DFT results

At the GAM level, Al2 Ru1 (space group I4/mmm, #139) (-2.25% uniaxial strain along [110]) shows a computed bandgap energy of 0.00 eV. When unstrained Al2 Ru1 (Fddd) is measured, the band gap is 0.3 eV (polycrystal, 95% dense, Arrhenius fit of resistivity above 500 K). According to HSE12s, Ag1 Mg2 Ni1 (space group P4/mmm, #123) has a computed bandgap energy of 0.00 eV. According to DFT (LDA), Bi1 S3 Si1 (space group P-31m, #162) has a computed bandgap energy of 0.40 eV. At the GW (G0W0@HSE06) level, CdZn3S2Se2 (space group R3m) (on the lattice of MgZn3S2Se2) shows a computed bandgap energy of 2.31 eV.